First-principles data

We ran DFT (PBE) on Al5C6Zr in C2/m, monoclinic (+3% [010]/[001] shear strain) and found that its electronic DOS in a window of about ±0.4 eV centered on the Fermi energy is 0.525 states/eV per atom, its E(ε) − E(0) is 1.745 meV atom⁻¹ and its τ_shear is 1.773 GPa.

We ran PET-MAD-S 1.6 (machine-learned potential) on Al3N7Sc2Y2 in R-3m, rhombohedral and found that its bulk modulus B0 is 197 GPa.

When HfO8Ti2V in Cm, monoclinic is calculated with SevenNet-0+D3(BJ) (machine-learned potential), the G_VRH is 45.85 GPa, the Young's modulus (Voigt–Reuss–Hill average) is 125.9 GPa, the νH is 0.373, the polycrystalline longitudinal elastic wave velocity vl is 6.751 km s⁻¹, the S-wave velocity of the polycrystalline material is 3.038 km s⁻¹ and the Debye temperature from elastic constants is 438.1 K.

We ran DFT (PBE) on Ag and found that its average band velocity magnitude at EF is 13.88 10⁵ m/s, its G_VRH is 27.80 GPa, its Young's modulus (Voigt–Reuss–Hill average) is 75.81 GPa, its second-order elastic constant C11 is 112.5 GPa, its second-order elastic constant C12 is 82.56 GPa and its second-order elastic constant C44 is 42.06 GPa. When Ag (Fm-3m) is measured, the shear modulus is 27 GPa, the Young's modulus is 82.7 GPa (293 K, isotropic aggregate), the C11 is 124 GPa (A1, single crystal, 298 K, adiabatic), the C12 is 97.3 GPa (0 K, adiabatic) and the C44 is 46.1 GPa (fcc, 298 K).

When ordered In0.25Ga0.75Te in P3m1, trigonal (uniaxially strained by +1.5% along [1-100]) is calculated with r2SCAN+D4, the average volume per atom is 32 Å^3/atom.

When Pb3Se2Te in C2/c, monoclinic ((100) biaxial strain, ε = -2.4%) is calculated with DFT (PBE), the a-axis lattice constant is 7.907 Å, the lattice constant b is 13.14 Å, the cell length c is 7.574 Å, the ρ is 8.077 g/cm³, the nearest-neighbor distance averaged over all atoms is 3.096 Å and the minimum first-shell distance around Te is 3.195 Å.

We ran PET-OMAD-S (machine-learned potential) on HfTiN2 in R3m and found that its second-order elastic constant C44 is 66.09 GPa, its νH is 0.331, its polycrystalline longitudinal elastic wave velocity vl is 6.029 km s⁻¹, its S-wave velocity of the polycrystalline material is 3.028 km s⁻¹ and its Debye temperature from elastic constants is 429.1 K.

When ordered Ba0.5Sr0.5MnO3 in P-6m2, hexagonal (NSP calculation) is calculated with DFT (PBEsol), the ΔE vs. FM start is 437.3 meV per Mn atom.

When ordered AlTe0.25Se0.5S0.25 in P3m1, trigonal ((0001) biaxial strain, ε = -1.5%) is calculated with PBE+D3(BJ) (remark: without LO-TO splitting), the top zone-centre optical mode is 469 1/cm.

When ordered Cd0.8Zn0.2Se in Imm2, orthorhombic is calculated with PBE+D3, the average volume per atom is 28 Å^3/atom.

When Li16N8OSb2 in R-3, rhombohedral (at a pressure of 9 GPa) is calculated with DFT (PBE), the volume change is -9.019 %.

When Cl3Cu2P3Ta2 in Amm2, orthorhombic is calculated with WC, the electronic DOS in a window of about ±0.2 eV centered on the Fermi energy is 0.438 states/eV per atom.

When Pb2Rh3Se2 in R-3m, rhombohedral (at a pressure of 8 GPa) is calculated with DFT (PBE), the average volume per atom is 19 Å^3/atom.

When ordered In0.75Ga0.25As in R3m, rhombohedral (uniaxially strained by +3.6% along [0001]) is calculated with DFT (PBE), the a-axis lattice constant is 4.274 Å, the cell length c is 43.68 Å, the ρ is 5.147 g/cm³, the nearest-neighbor distance averaged over all atoms is 2.626 Å, the minimum first-shell distance around Ga is 2.544 Å and the longest Ga bond length in the first coordination shell is 2.596 Å.

When TaW2CN2 in P-6m2 is calculated with rSCAN, the electronic DOS in a window of about ±0.2 eV centered on the Fermi energy is 0.293 states/eV per atom.

When Pb3S3SeZn in Pm, monoclinic is calculated with DFT (r2SCAN), the conduction-band effective mass is 0.62 m0.

We ran PBE+D3(BJ) on Sb2Te3 in R-3m, rhombohedral (uniaxially strained by +3% along [11-20]) and found that its cell length c is 29.46 Å, its ρ is 6.552 g/cm³, its nearest-neighbor distance averaged over all atoms is 3.033 Å, its minimum first-shell distance around Te is 3.003 Å, its longest Te bond length in the first coordination shell is 3.164 Å and its avg. transverse strain εT is -0.995 %. Experiment gives unstrained Sb2Te3 (R-3m) a density of 6.57 g/cm³. Experiment gives unstrained Sb2Te3 (tellurantimony, tellurobismuthite type, R-3m) a = 4.25, c = 30.4 Å.

When GeNiSiTi in Pm, monoclinic (uniaxially strained by +2% along [100]) is calculated with DFT (PBE), the average volume per atom is 15 Å^3/atom.

We ran DFT (PBE) on O6PbSb2 in R-3m, rhombohedral (at a pressure of 1.5 GPa) and found that its average volume per atom is 13 Å^3/atom. Measurements on O6PbSb2 (P-31m) at ambient pressure find a volume of 14.49 Å³/atom (diffraction).

When ordered CuIn0.5Al0.5O2 in P-3m1, trigonal is calculated with DFT (PBEsol), the E_f is -1.6 eV/atom.

We ran DFT (PBEsol) on baddeleyite-type O2Ti in P21/c, monoclinic (remark: without LO-TO splitting) and found that its top zone-centre optical mode is 779 1/cm. Measurements on O2Ti (rutile, P42/mnm) find a highest zone-centre phonon of 826 cm⁻¹ (single crystal, B2g mode).

We ran PET-OMat-S (machine-learned potential) on cubic BaO3Sn in Pm-3m, cubic and found that its polycrystalline longitudinal elastic wave velocity vl is 6.032 km s⁻¹, its S-wave velocity of the polycrystalline material is 3.566 km s⁻¹ and its Debye temperature from elastic constants is 480.1 K. In the lab, it shows a longitudinal speed of sound of 6373 m/s, or 6.373 km/s (ceramic, 95% dense, ultrasonic pulse-echo), a transverse speed of sound of 3.82 km/s (polycrystal, 95% dense, 295 K, ultrasonic pulse-echo) and a Debye temperature of 522 K (cubic, ceramic, from elastic constants).

We ran DFT (PBE) on a sheet of HfZrSe4 (+2% biaxial strain in its plane) and found that its EA is 5.0 eV.

We ran DFT-LDA on Cl2IK3 in P-6m2, hexagonal (at a pressure of 8 GPa) and found that its average volume per atom is 25 Å^3/atom.

When rutile SnO2 in P42/mnm (-1.2% biaxial strain in the (110) plane) is calculated with rigid-ion Morse (force field), the lowest optical phonon frequency at Γ (imaginary shown as negative) is 161.5 1/cm.

When LaO6Sc2Y in P-6m2, hexagonal (uniaxially strained by +1% along [1-100]) is calculated with PET-OMAD-S (machine-learned potential), the E(ε) − E(0) is 0.668 meV atom⁻¹ and the axial stress under uniaxial loading (tensile positive) is 1.546 GPa.

When BiSSb3Se2Te3 in Cm, monoclinic (+1.2% [010]/[100] shear strain) is calculated with PBE+D3(BJ), the nearest-neighbor distance averaged over all atoms is 2.865 Å, the minimum first-shell distance around Se is 2.750 Å and the longest Se bond length in the first coordination shell is 2.887 Å.

When C2Ge2PbSi3 in Cm, monoclinic is calculated with PET-OMAD-S (machine-learned potential) (remark: without LO-TO splitting), the top zone-centre optical mode is 863 1/cm.

We ran DFT (PBEsol) on a nanosheet of NiO and found that its a-axis lattice constant is 3.774 Å, its nearest-neighbor distance averaged over all atoms is 1.887 Å and its distance between the outermost atomic planes is 0.029 Å.

When C4HfSi3 in P3m1, trigonal (at a pressure of 20 GPa) is calculated with DFT (PBE), the average volume per atom is 11 Å^3/atom.

We ran DFT (PBEsol) on Ag3Sn2Zn3 in Pm, monoclinic ((010) biaxial strain, ε = -0.5%) and found that its electronic DOS in a window of about ±0.2 eV centered on the Fermi energy is 0.295 states/eV per atom, its E(ε) − E(0) is 0.349 meV atom⁻¹ and its mean in-plane stress σ∥ (positive = tensile) is -0.384 GPa.

We ran DFT (PBEsol) on ordered Cs0.5K0.5SnBr3 in P4/mmm, tetragonal (fixed CsKSn2I6 cell) and found that its nearest-neighbor distance averaged over all atoms is 3.318 Å and its mean distance d_avg of the 2 nearest atoms from the Br site is 3.074 Å.